Calculations on Si3C5 (P-43m) with DFT-PBE yield a computed direct gap E_g,dir of 1.418 eV.

Calculations on KMgSb (P4/nmm) (-4.5% biaxial strain in the (001) plane, other dimensions held) with DFT (LDA) yield a computed direct gap E_g,dir of 1.448 eV.

Calculations on AlLuLa2O6 (R-3) with DFT-HSE06 yield a computed direct gap E_g,dir of 6.416 eV.

Calculations on CSi3O8 (P3m1) with HSE06@PBE yield a computed direct gap E_g,dir of 7.043 eV.

Calculations on ordered MoS1.5Se0.5 (P3m1) (-2% axial strain in the [0001] direction) with DFT-PBE yield a computed direct gap E_g,dir of 1.296 eV.

Calculations on stishovite (silicon dioxide) (+1.5% axial strain in the [100] direction) with DFT-PBE yield a computed direct gap E_g,dir of 5.152 eV. When unstrained SiO2 (P42/mnm) is measured, the optical gap is 8.75 eV (single crystal, 290 K, optical absorption threshold).

Calculations on ordered CdSn0.5Ge0.5O3 (R3) (keeping the Zn2SnGeO6 lattice) with DFT (LDA) yield a computed direct gap E_g,dir of 2.348 eV.

With DFT-PBEsol, we obtain for Ag2KI3 (Cmcm) a computed direct gap E_g,dir of 2.025 eV.